[HISS] (10-10)-oriented La2PdAl6 surface (P-3m1, trigonal), t_film = 21.0 Å (remark: doubtful: it includes the strain energy of another functional's geometry): surface energy σ = 1.0 J m⁻²
[LDA (VWN)] AuIn2 (Fm-3m), Hg substituting for Au, 1 in 8: DOS near EF (about ±0.4 eV) = 0.328 states/eV per atom
[PET-OMat-S+D3(BJ) (machine-learned potential)] BiSbSSe2 (Cm, monoclinic): Voigt–Reuss–Hill shear modulus = 18.13 GPa, modulus of elasticity (Hill average) = 46.39 GPa, highest phonon frequency at q = 0 for the cell used in the calculation = 248.6 1/cm, Voigt-Reuss-Hill Poisson ratio ν_VRH = 0.280
[GGA-PBEsol] Sn6Te3SeS4 (P1, triclinic): average distance from Se to its 5 nearest neighbors = 2.962 Å
[GW (G₀W₀@r²SCAN)] diaboleite (H4Pb2CuO4Cl2): calculated maximum gap around the Fermi energy = 3.522 eV, calculated E_gap (HOMO-LUMO) = 3.522 eV
[OFR2] SrZn3 (R-3m): DOS near EF (about ±0.2 eV) = 0.477 states/eV per atom, average vF = 6.775 10⁵ m/s
[GGA-PBEsol] δ-WN: stiffness matrix element C33 = 743.2 GPa, stiffness matrix element C44 = 119.0 GPa, Voigt-Reuss-Hill Poisson ratio ν_VRH = 0.313, polycrystalline longitudinal sound velocity = 6.267 km s⁻¹, S-wave velocity of the polycrystalline material = 3.272 km s⁻¹, θD from elastic constants = 504.2 K
[HSE06+D3] In3Ga3S2Te4 (Cm, monoclinic), ultrathin sheet, 1L: calculated VBM–CBM gap = 2.1 eV
[r²SCAN] (110)-oriented IrGe2 surface (Fm-3m, cubic), t_film = 12.5 Å: work function Φ = 4.7 eV
[LDA] CuCdAlTe3 (Cm, monoclinic), point defect Hg_Cu, 1 in every 6 substituted: calculated maximum gap around the Fermi energy = 0.391 eV, calculated E_gap (HOMO-LUMO) = 0.000 eV
[r²SCAN+D4] LiLuS2 (R-3m, rhombohedral), point defect As_S, 1 in every 14 substituted: net magnetic moment of the simulation cell (spin only) = 1 μ_B, maximum site-projected spin moment = 0.465 μ_B
[HSE03] (11-20)-oriented PdNiIn2Bi surface (P3m1, trigonal), t_film = 6.7 Å: DOS near EF (about ±0.2 eV) = 0.426 states/eV per atom
[BEEF-vdW] MgV2P2O10 (C2/m, monoclinic), point defect Al_V, 1 in every 6 substituted: net magnetic moment of the simulation cell (spin only) = 4 μ_B, maximum site-projected spin moment = 0.981 μ_B
[PET-MAD-S 1.6 (machine-learned potential)] (001)-oriented BaHfSe3 surface (Cmcm, orthorhombic), t_film = 7.8 Å: surface energy σ = 0.5 J m⁻²
[GGA-PBEsol] V3Ag2 (I4/mmm, tetragonal): DOS near EF (about ±0.4 eV) = 0.809 states/eV per atom
[HSE] MgHgTe2 (I-42d), (110) surface, 9.1 Å film: calculated Eg (direct) = 2.204 eV
[TASK] (001)-oriented BaAuBiSe3 surface (P21/m, monoclinic), t_film = 9.1 Å: electron affinity = 3.2 eV
[LDA] LuScCl4Br2 (C2, monoclinic): average volume per atom = 26 Å³/atom
[GGA-PBEsol] AlNbO4 (C2/c), (010) surface, 10.1 Å film: electron affinity = 4.1 eV
[GGA-PBEsol] Al2AsSb (R-3m, rhombohedral): DOS near EF (about ±0.2 eV) = 0.371 states/eV per atom, average vF = 8.377 10⁵ m/s, Voigt–Reuss–Hill shear modulus = 31.50 GPa, modulus of elasticity (Hill average) = 83.16 GPa, stiffness matrix element C11 = 122.1 GPa, stiffness matrix element C12 = 52.48 GPa
[vdW-DF2] La3Pt2NiZnSn2 (Amm2, orthorhombic) (remark: doubtful: the average over energy may be far from the value at the Fermi level itself, and can even change the other way): DOS near EF (about ±0.2 eV) = 0.610 states/eV per atom
[GGA-PBEsol] Zr2ZnAl (Amm2), (010) surface, 5.0 Å film: work function Φ = 3.4 eV
[r²SCAN+D4] Cd2Zn2S3Se (R3m), (11-20) surface, 6.0 Å film: surface energy σ = 0.6 J m⁻²
[PET-OMAD-S (machine-learned potential)] CaScSe2 (P4/nmm, tetragonal), neutral point defect V_Se (next to 5 Ca and 1 Sc), 32-atom host supercell, chemical potentials taken from the elemental phases: formation energy = 4.2 eV
[HSEsol] Ni2SeTe2 (P-1), (010) surface, 10.6 Å film: work function Φ = 5.2 eV
[HSE] Y3Zr3TaN8 (R-3m), neutral Ta interstitial, 60-atom cell, from the pure elements (remark: doubtful: it includes the strain energy of another functional's geometry): formation energy = 0.2 eV
[AM05] TiSiGe (Fdd2): DOS near EF (about ±0.4 eV) = 0.367 states/eV per atom
[WC] CaSiO3 (Cmcm, orthorhombic): E_f = -3.0 eV/atom [experimental value: CaSiO3 (phase not stated): formation enthalpy = -378.6 kcal/mol (298 K)]
[r²SCAN] (11-20)-oriented CaCuSb surface (P63/mmc, hexagonal), t_film = 8.8 Å: surface energy σ = 0.9 J m⁻²
[WC] (110)-oriented Ba3ZnN2O surface (P4/mmm, tetragonal), t_film = 14.4 Å (remark: doubtful: it includes the strain energy of another functional's geometry): surface energy σ = 0.4 J m⁻²
[SevenNet-l3i5 (machine-learned potential)] Ca2Ta3NbRu6 (I4mm): Voigt–Reuss–Hill shear modulus = 41.96 GPa, modulus of elasticity (Hill average) = 114.0 GPa, highest phonon frequency at q = 0 for the cell used in the calculation = 227.7 1/cm, mixing energy relative to CaNb2Ru3 and CaTa2Ru3 in the P4/mmm structure = -3.201 meV per atom, Voigt-Reuss-Hill Poisson ratio ν_VRH = 0.359, polycrystalline longitudinal sound velocity = 4.259 km s⁻¹
[SevenNet-0 (machine-learned potential)] NiPbF6 (R-3, rhombohedral) (remark: doubtful: it relaxed to a cell whose proportions differ from the given one's by over 8%): average volume per atom = 16 Å³/atom [experimental value: volume = 13.71 Å³/atom (diffraction)]